{"formula": "RbScS2", "sg": "P63/mmc", "xc": "GW (G₀W₀@r2SCAN)", "calculated energy band gap [eV]": 3.6}
{"formula": "La₂OY₂ (100)", "sg": "P4/mmm", "xc": "r2SCAN+rVV10", "surface energy per unit area [J/m²]": 1.1}
{"formula": "chalcopyrite As₂BeSn", "sg": "I4̄2d", "xc": "evGW0", "calculated energy band gap [eV]": 1.6}
{"formula": "In₆LiZr", "sg": "P4/mmm", "xc": "r2SCAN", "mean atomic volume [Å^3/atom]": 22}
{"formula": "BaNb₂O₆Ti₂", "sg": "P4/mmm", "xc": "HSE06", "calculated energy band gap [eV]": 0.0}
{"formula": "Nb5Ir", "sg": "Cmmm", "xc": "phonons alone in PBEsol, at 300 K, with spin-orbit coupling", "intrinsic (phonon-limited) resistivity ρe-ph at room temperature with spin-orbit coupling (SOC) [μΩ-cm]": 10.61, "electron λ_mfp (300 K, with SOC) [nm]": 10.7}
{"formula": "N₅ScTi₄", "sg": "Immm", "xc": "r2SCAN, at 300 K with vibrations", "phonon-corrected volume V at room temperature from the r2SCAN meta-GGA [Å^3/atom]": 9.91}
{"formula": "S₃Sb₈", "sg": "R3̄m", "xc": "r2SCAN+rVV10", "shear modulus of elasticity [GPa]": 23, "Young modulus [GPa]": 57}
{"formula": "BaSi7P10", "sg": "P1", "xc": "a model fitted to full electron-phonon transport (PBEsol, on bands fitted to HSE06's)", "maximum n-type power factor (direction-averaged, from a model fitted to full matrix elements) [μW/(cm K²)]": 12}
{"formula": "As₄BeHgSn₂", "sg": "I4̄2m", "case": "temperature: 300", "xc": "Boltzmann equation in the hybrid HSE06", "remark": "k-mesh untested", "orientationally averaged κph at room temperature from the BTE with HSE06 force constants [W/m-K]": 7.17, "HSE06 Boltzmann-transport lattice thermal conductivity κl along the poorest-conducting direction at room temperature [W/m-K]": 5.42, "ratio of maximum to minimum directional lattice thermal conductivity at room temperature from the Boltzmann transport equation with HSE06": 1.49}
{"formula": "BaN₃W", "sg": "P2₁/c", "xc": "r2SCAN", "ΔEf [eV per atom]": -0.8}
{"formula": "Fe₂Lu", "sg": "P6₃/mmc", "xc": "r2SCAN", "crystallographic density Dx [g cm⁻³]": 10.06, "E_hull (compound itself excluded from the hull) [meV per atom]": 20, "cohesive energy [eV per atom]": 4.60, "density of states at the Fermi energy [per eV per atom]": 0.97}
{"formula": "GePr₄SbTe₂", "sg": "P2/m", "xc": "r2SCAN+rVV10", "K0 [GPa]": 61}
{"formula": "O₄SbTa", "sg": "Pnna", "xc": "r2SCAN", "electron effective mass m* [m0]": 1.50}
{"formula": "BaPdS₂", "sg": "Cmcm", "xc": "HSE06, on the structure from r2SCAN+rVV10, of the electrons alone, at long wavelengths", "optical birefringence from the HSE06 hybrid functional": 0.598, "index of refraction calculated with HSE06": 2.498}
{"formula": "gamma-O₇Si₂Y₂", "xc": "a photodiode's simulation (drift-diffusion, with HSE06's gap and AMSET on r2SCAN's bands)", "remark": "for evenly absorbed light, since the calculation absorbs none", "PD bandwidth [GHz]": 0.47, "saturation photocurrent density [A/cm²]": 119.8}
{"formula": "antiperovskite Ca₃OPb", "xc": "r2SCAN", "remark": "without spin-orbit coupling", "calculated energy band gap [eV]": 0.2}
{"formula": "FePt₈", "sg": "I4/mmm", "case": "start: PBEsol", "xc": "G₀W₀@PBEsol", "G0W0/PBEsol hot-electron lifetime at 2 eV [fs]": 4.2, "inelastic mean free path λ for electrons at 2 eV from one-shot GW with a PBEsol starting point [nm]": 4.9, "hole lifetime at 2 eV (G0W0 on PBEsol) [fs]": 3.0, "hot-hole inelastic scattering length at 2 eV by G0W0 starting from PBEsol [nm]": 0.9, "inelastic mean free path λ for electrons at 5 eV from one-shot GW with a PBEsol starting point [nm]": 1.9, "λ_maj/λ_min for 2 eV electrons (G0W0/PBEsol)": 2.52}
{"formula": "GeO₈Ti₃", "sg": "C222", "xc": "r2SCAN+U+rVV10", "calculated smallest direct band-gap energy Eg,dir [eV]": 2.94}
{"formula": "BiFO", "sg": "Pbcm", "xc": "r2SCAN", "ΔEf [eV per atom]": -1.9}
{"formula": "Ta4AlC3", "sg": "P63/mmc", "xc": "the Boltzmann equation for a metal (on r2SCAN's electron-phonon coupling, with PBEsol's spin-orbit correction)", "electron MFP at room temperature (r²SCAN, incl. SOC correction if any) [nm]": 3.8, "resistivity due to electron-phonon scattering at room temperature [μΩ-cm]": 56.57, "line resistivity at 8 nm linewidth and 300 K (square cross-section, r2SCAN with any spin-orbit coupling correction) [μΩ-cm]": 66.4, "r2SCAN Drude scattering time τ of electrons at room temperature, including any SOC correction [fs]": 8.2, "resistivity along the most resistive direction divided by that along the least resistive (r²SCAN, any spin-orbit correction included)": 1.77, "minimum over directions of the phonon-limited resistivity ρ at room temperature (r2SCAN, with SOC correction if any) [μΩ-cm]": 48.37, "experiment": "resistivity 38.6 μΩ cm (β, ceramic)"}
{"formula": "Sc₂Te₃", "sg": "C2/m", "xc": "Meep, on r2SCAN+rVV10 with the gap of HSE06", "WGP ER (λ = 193 nm) [dB]": 21.6, "wire-grid transmittance T at λ = 193 nm [%]": 27}
{"formula": "Ba₂Ge₂OS₆Zn", "sg": "P4̄2₁m", "xc": "r2SCAN+rVV10", "K0 [GPa]": 48}
{"formula": "ScAlO3 perovskite", "sg": "Pnma", "xc": "r2SCAN0", "calculated energy band gap [eV]": 7.8}
{"formula": "BaF₅Sb", "sg": "Pbcm", "case": "window: 120 400", "xc": "r2SCAN+rVV10", "dS/dΩ of the strongest Raman line within 120–400 cm⁻¹ [10⁻⁹ per cm and steradian]": 7.1, "total Raman scattering efficiency in the 120–400 cm⁻¹ range (excluding LO modes) [10⁻⁹ per cm and steradian]": 44.5, "peak area of the strongest Raman mode in the 120–400 cm⁻¹ region normalized to the area of the entire spectrum [%]": 6, "maximum zone-center phonon frequency without the nonanalytic correction [cm-1]": 529}
{"formula": "GeN₃P", "sg": "P2₁", "xc": "r2SCAN with independent particles and HSE06's gap, at long wavelengths", "zero-frequency birefringence at the independent-particle level": 0.097, "static refractive index in the independent-particle approximation": 2.02}
{"formula": "Sr6ZrO8", "sg": "Fm-3m", "xc": "r2SCAN", "crystallographic density Dx [g cm⁻³]": 4.74, "E_hull (compound itself excluded from the hull) [meV per atom]": 19, "cohesive energy [eV per atom]": 5.76}
{"formula": "Ba₃GaO", "sg": "Pm3̄m", "xc": "r2SCAN+rVV10", "spectral width of the hyperbolic region [eV]": 0.00, "chroma C*": 3, "CIELAB lightness": 68.1, "a*": 1, "b* component in CIE L*a*b* color space": 3, "smallest principal value of ħω_p [eV]": 2.91}
{"formula": "Ca₃N₃V", "sg": "Cmcm", "xc": "r2SCAN", "crystallographic density Dx [g cm⁻³]": 3.20, "E_hull (compound itself excluded from the hull) [meV per atom]": -38, "cohesive energy [eV per atom]": 4.88}
{"formula": "cubic La₂O₃", "xc": "HSE06", "mean atomic volume [Å^3/atom]": 18, "experiment": "volume 18.62 Å³/atom (diffraction)"}
{"formula": "CoSb₂Ti₅", "sg": "I4/mcm", "xc": "r2SCAN", "maximum atomic magnetic moment μ_max [Bohr magnetons]": 0.88, "magnetisation μ0M [T]": 0.23, "absolute DOS spin polarization at EF [%]": 1, "FM stabilisation energy against the most favourable competing order [meV per magnetic atom]": 5}
{"formula": "MgO₃Sn₂", "sg": "Cmcm", "xc": "HSE06", "calculated smallest direct band-gap energy Eg,dir [eV]": 1.92}